Computed values

We ran r²SCAN on the (100) face of indium copper oxide In3Cu5O4 (P2) (4.5 Å thin film) and found that its theoretical energy band gap is 0.52 eV.
We ran HSE06+D3(BJ) on InGa2Al2As5 (R3m) and found that its theoretical energy band gap is 0.96 eV.
When the magnesium cadmium zinc sulfide MgCdZnS3 (C222_1) is calculated with GGA-PBEsol, the hole conductivity effective mass (directional harmonic mean) is 0.458 m₀, the GH is 21.50 GPa, the Hill-averaged Young's modulus is 58.12 GPa, the highest zone-center phonon frequency of the computed cell is 373.4 cm-1, the formation energy referenced to the I-4m2 phases of Cd2ZnS3 and Mg2ZnS3 is -1.230 meV per atom and the Poisson's ratio νH in the Hill approximation is 0.352.
We ran TPSS on a neutral He interstitial in CGe5Si6 (Cm) (supercell size: 36 atoms, reference: pure elements) (remark: doubtful: it includes the strain energy of another functional's geometry) and found that its ΔEf is 1.22 eV.
We ran r²SCAN on a neutral C vacancy in titanium niobium aluminum carbide TiNbAlC (P-6m2) (supercell of 32 atoms) and found that its DOS within ~0.4 eV of EF is 0.439 states/eV per atom.
We ran HSE06@PBE on a two-dimensional crystal of tin hafnium oxide SnHfO3 (R-3) (number of layers: 1) and found that its theoretical energy band gap is 4.67 eV.
When the (111) face of carbon (C) (Fd-3m) (16.4-Å-thick slab passivated with hydrogen) is calculated with HSE06, the theoretical smallest direct gap is 3.226 eV. Experiment gives bulk C (Fd-3m) a smallest direct gap of 7.3 eV (ultraviolet reflectance with Kramers-Kronig analysis).
When CdInGaSe4 (I-4) is calculated with GGA-PBE, the formation energy from the elements is -0.61 eV atom⁻¹.